DFT results

Within DFT (PBEsol), AgBa$_{2}$Sb (space group R3m, #160) (remark: without LO-TO splitting) is found to have a highest zone-center phonon frequency of 111 cm-1. Within PET-OMat-S (machine-learned potential), GaSc$_{3}$LuN$_{5}$ (space group R3m, #160) (remark: without LO-TO splitting) is found to have a highest zone-center phonon frequency of 638 cm-1. CuInSiS4 (space group I-4) (-1% biaxial strain in the (001) plane) was studied in r2SCAN+D4 (remark: without LO-TO splitting), where its highest zone-center phonon frequency equals 524 cm-1. Within DFT (r2SCAN), ordered MgS$_{0.8}$Se$_{0.2}$ (space group R3m, #160) (remark: without LO-TO splitting) is found to have a highest zone-center phonon frequency of 410 cm-1. GaAg$_{2}$NaCl$_{6}$ (space group R3, #146) was studied in DFT (PBEsol) (remark: without LO-TO splitting), where its highest zone-center phonon frequency equals 278 cm-1. anatase HfO$_{2}$ (-2% uniaxial strain along [001]) was studied in DFT (r2SCAN) (remark: without LO-TO splitting), where its highest zone-center phonon frequency equals 657 cm-1. Experimentally, unstrained HfO2 (P21/c) has a highest zone-centre phonon of 773 cm⁻¹ (Raman scattering). Ni$_{2}$LaP$_{2}$ (space group I4/mmm, #139) (at 6 GPa) was studied in CHGNet 0.3.0 (machine-learned potential) (remark: without LO-TO splitting), where its highest zone-center phonon frequency equals 288 cm-1. AcNaSeTe (space group R3m, #160) was studied in DFT (r2SCAN) (remark: without LO-TO splitting), where its highest zone-center phonon frequency equals 152 cm-1. Within EAM (force field), Au$_{4}$Ti (space group I4/m, #87) (+0.75% uniaxial strain along [100]) (remark: without LO-TO splitting) is found to have a highest zone-center phonon frequency of 188 cm-1. Within GAM, GaIn$_{3}$N$_{2}$As$_{2}$ (space group Cm, #8) (+1% biaxial strain in the (010) plane, other dimensions held) (remark: without LO-TO splitting) is found to have a highest zone-center phonon frequency of 451 cm-1. Sc2ZrIn (space group P4/mmm) (-1% biaxial strain in the (001) plane) was studied in DFT (PBEsol) (remark: without LO-TO splitting), where its highest zone-center phonon frequency equals 210 cm-1. Ga$_{3}$PAsSb (space group C222$_{1}$, #20) was studied in DFT (r2SCAN) (remark: without LO-TO splitting), where its highest zone-center phonon frequency equals 352 cm-1. PdAuZn (space group Cm) (-0.75% biaxial strain in the (001) plane) was studied in PET-OMat-S (machine-learned potential) (remark: without LO-TO splitting), where its highest zone-center phonon frequency equals 182 cm-1. ZnBa$_{2}$Si (space group Amm2, #38) was studied in DFT (PBEsol) (remark: without LO-TO splitting), where its highest zone-center phonon frequency equals 247 cm-1. Within PET-MAD-S 1.6 (machine-learned potential), GaAl3As3Sb (space group P3m1) (-1.2% biaxial strain in the (0001) plane) (remark: without LO-TO splitting) is found to have a highest zone-center phonon frequency of 379 cm-1. Within PET-OMat-S (machine-learned potential), InMgCa (space group P4/nmm, #129) (remark: without LO-TO splitting) is found to have a highest zone-center phonon frequency of 222 cm-1. BiGaO$_{4}$ (space group Cmmm, #65) was studied in DFT-LDA (remark: without LO-TO splitting), where its highest zone-center phonon frequency equals 683 cm-1. Within DFT (r2SCAN), B2PAs (space group P-4m2) (at 8 GPa) (remark: without LO-TO splitting) is found to have a highest zone-center phonon frequency of 806 cm-1. MoZn$_{3}$O$_{6}$ (space group R3, #146) was studied in DFT (r2SCAN) (remark: without LO-TO splitting), where its highest zone-center phonon frequency equals 802 cm-1. BaScS2F (space group P4/mmm) was studied in DFT (r2SCAN) (remark: without LO-TO splitting), where its highest zone-center phonon frequency equals 388 cm-1. CoMn (space group Pm$\bar{3}$m, #221) (+3.6% biaxial strain in the (110) plane) was studied in hybrid DFT (HSE06) (remark: doubtful; without LO-TO splitting), where its highest zone-center phonon frequency equals 271 cm-1. Within PET-OMAD-S (machine-learned potential), InPtZr (space group F$\bar{4}$3m, #216) (remark: without LO-TO splitting) is found to have a highest zone-center phonon frequency of 169 cm-1. SiCN2 (space group Pmn21) (+2% biaxial strain in the (001) plane) was studied in DFT (r2SCAN) (remark: without LO-TO splitting), where its highest zone-center phonon frequency equals 1166 cm-1. Within DFT (PBEsol), In4GeSb2Te (space group I-42m) (remark: without LO-TO splitting) is found to have a highest zone-center phonon frequency of 224 cm-1. Within BEEF-vdW, PtNb (space group P4/mmm, #123) (on the lattice of NbRh) (remark: without LO-TO splitting) is found to have a highest zone-center phonon frequency of 210 cm-1. Within DFT (PBEsol), In$_{2}$B$_{2}$AsSb$_{3}$ (space group P$\bar{4}$m2, #115) (remark: without LO-TO splitting) is found to have a highest zone-center phonon frequency of 515 cm-1. VMnFeSn (space group F-43m) was studied in DFT (r2SCAN) (remark: doubtful: a missing or small moment may come from starting with too little spin, or none; without LO-TO splitting), where its highest zone-center phonon frequency equals 297 cm-1. Ga$_{6}$P$_{2}$As$_{3}$Sb (space group P$\bar{4}$m2, #115) (on the lattice of In6P2As3Sb) was studied in PET-OMAD-S+D3(BJ) (machine-learned potential) (remark: without LO-TO splitting), where its highest zone-center phonon frequency equals 289 cm-1. ScTlF$_{6}$ (space group R$\bar{3}$, #148) (at 10 GPa) was studied in DFT-LDA (remark: without LO-TO splitting), where its highest zone-center phonon frequency equals 599 cm-1. WO$_{2}$ (space group R3m, #160) was studied in optB88-vdW (remark: without LO-TO splitting), where its highest zone-center phonon frequency equals 710 cm-1. Within DFT (PBEsol), PdNb$_{2}$Ti$_{3}$ (space group P4/mmm, #123) (remark: without LO-TO splitting) is found to have a highest zone-center phonon frequency of 259 cm-1. RhLiKRbH$_{6}$ (space group P3m1, #156) was studied in DFT (r2SCAN) (remark: without LO-TO splitting), where its highest zone-center phonon frequency equals 1860 cm-1.